Computed values

| formula | space group | system | functional | remark | result | expt. |
|---|---|---|---|---|---|---|
| La3Au8In3 | P-1 | neutral Au vacancy (5-fold site), 28-atom cell | r2SCAN | - | mean density of states in a window of roughly ±0.4 eV centred on EF 0.519 states/eV per atom | - |
| orthorhombic Co2Sc3Si3 | Cmcm, #63 | zinc incorporated on the silicon sublattice (ZnSi) (next to 3 Co, 5 Sc and 1 Si), sublattice concentration 1/18 | PBEsol | - | mean density of states in a window of roughly ±0.4 eV centred on EF 0.674 states/eV per atom | - |
| Zr2Ni2P3 | P-1 | Fe substituting for Ni (site 1 of 2), 1 in 8 | BEEF-vdW | - | mean density of states in a window of roughly ±0.4 eV centred on EF 0.502 states/eV per atom | - |
| Ti2Al | Pnma | - | HSE06 | - | mean density of states in a window of roughly ±0.4 eV centred on EF 0.523 states/eV per atom | - |
| triclinic Sn3AuSr3 | P-1, #2 | neutral gold antisite on the tin site (AuSn) (next to 2 Sn), periodic cell with 28 atoms | SOGGA | - | mean density of states in a window of roughly ±0.4 eV centred on EF 0.433 states/eV per atom | - |
| hcp silver | P63/mmc, #194 | substitutional lithium (LiAg), 6.25% Li doping | r2SCAN | - | mean density of states in a window of roughly ±0.4 eV centred on EF 0.276 states/eV per atom | - |
| Sc4Co3Zn | P4/mmm | - | PBEsol | - | mean density of states in a window of roughly ±0.4 eV centred on EF 0.587 states/eV per atom; spin polarisation of the electronic states near the Fermi level 6.56 %; max. atomic spin moment ms 0.401 μ_B | - |
| orthorhombic ZnLa3O | Imma, #74 | neutral zinc vacancy defect (VZn), periodic cell with 30 atoms | optPBE-vdW | - | mean density of states in a window of roughly ±0.4 eV centred on EF 0.886 states/eV per atom | - |
| orthorhombic Sn8La2Mg | Cmmm, #65 | gallium incorporated on the tin sublattice (GaSn) (site 2 of 3), sublattice concentration 1/24 | HSE12s | doubtful: it relaxed to a cell whose proportions differ from the given one's by over 8% | mean density of states in a window of roughly ±0.4 eV centred on EF 0.447 states/eV per atom | - |
| rhombohedral InSc2S | R-3m, #166 | bromine incorporated on the sulfur sublattice (BrS), sublattice concentration 1/7 | r²SCAN+D3(BJ) | - | mean density of states in a window of roughly ±0.4 eV centred on EF 0.455 states/eV per atom | - |
| B1 titanium carbide | - | ruthenium incorporated on the titanium sublattice (RuTi), sublattice concentration 1/16 | WC | - | mean density of states in a window of roughly ±0.4 eV centred on EF 0.302 states/eV per atom | - |
| monoclinic AlZnCa6 | C2/m, #12 | neutral aluminum vacancy defect (VAl), periodic cell with 32 atoms | PBEsol | - | mean density of states in a window of roughly ±0.4 eV centred on EF 0.951 states/eV per atom | - |
| monoclinic Co5FeMn2Hf4 | C2/m, #12 | - | HISS | - | mean density of states in a window of roughly ±0.4 eV centred on EF 0.328 states/eV per atom; spin polarisation of the electronic states near the Fermi level 15.76 %; max. atomic spin moment ms 3.469 μ_B | - |
| perovskite TiYO3 | - | - | PBEsol | - | mean density of states in a window of roughly ±0.4 eV centred on EF 0.391 states/eV per atom; spin polarisation of the electronic states near the Fermi level 64.11 %; max. atomic spin moment ms 0.660 μ_B | ordered moment 0.753 μB (for Ti, the component along the 7.6 Å axis, at 2 K, by neutron diffraction, on a powder) |
| Mg9Si5 | P63/m | Ir substituting for Si (site 1 of 3), 1 in 10 | PBEsol | - | mean density of states in a window of roughly ±0.4 eV centred on EF 0.282 states/eV per atom | - |
| monoclinic Al3Ag2La2 | C2/m, #12 | nickel incorporated on the aluminum sublattice (NiAl) (5-fold site), sublattice concentration 1/12 | HSE12s | - | mean density of states in a window of roughly ±0.4 eV centred on EF 0.536 states/eV per atom | - |
| monoclinic CoRuSr2O6 | C2/m, #12 | neutral cobalt vacancy defect (VCo), periodic cell with 40 atoms | WC | - | mean density of states in a window of roughly ±0.4 eV centred on EF 0.687 states/eV per atom; spin polarisation of the electronic states near the Fermi level 11.34 %; net μ_spin per cell 14.54 μ_B; max. atomic spin moment ms 2.518 μ_B | - |
| orthorhombic AgPd2Y5 | Fmmm, #69 | neutral palladium vacancy defect (VPd), periodic cell with 32 atoms | optB88-vdW | - | mean density of states in a window of roughly ±0.4 eV centred on EF 1.204 states/eV per atom | - |
| trigonal Al10WNb | P312, #149 | - | PBEsol | - | mean density of states in a window of roughly ±0.4 eV centred on EF 0.427 states/eV per atom | - |
| magnetite (iron(II,III) oxide) | - | silicon incorporated on the oxygen sublattice (SiO), 6.25% Si doping | HSEsol | - | mean density of states in a window of roughly ±0.4 eV centred on EF 0.037 states/eV per atom; spin polarisation of the electronic states near the Fermi level -98.95 %; net μ_spin per cell 46 μ_B; max. atomic spin moment ms 4.091 μ_B | - |
| Mo4Cr | I4/m | neutral Mo vacancy, 25-atom cell | PBEsol | - | mean density of states in a window of roughly ±0.4 eV centred on EF 0.727 states/eV per atom | - |
| Zn3Al | P4/mmm | Ni substituting for Zn (next to 4 Al and 8 Zn), 1 in 24 | LDA | - | mean density of states in a window of roughly ±0.4 eV centred on EF 0.281 states/eV per atom | - |
| cubic Sc4Ge3 | I-43d, #220 | tin incorporated on the germanium sublattice (SnGe), 16.7% Sn doping | HSE06 | - | mean density of states in a window of roughly ±0.4 eV centred on EF 0.385 states/eV per atom | - |
| tetragonal Al6CuTa | P4/mmm, #123 | - | PBEsol | - | mean density of states in a window of roughly ±0.4 eV centred on EF 0.506 states/eV per atom | - |